Benchmark for Th3P4-type Ti3N4 (I-43d)

Bulk modulus. Calculations give 147 GPa with PET-OMat-S (machine-learned potential), 148 GPa with r²SCAN and 253.9 GPa with GGA-PBEsol. In the lab it is 290 GPa (X-ray P-V equation of state in a diamond anvil cell).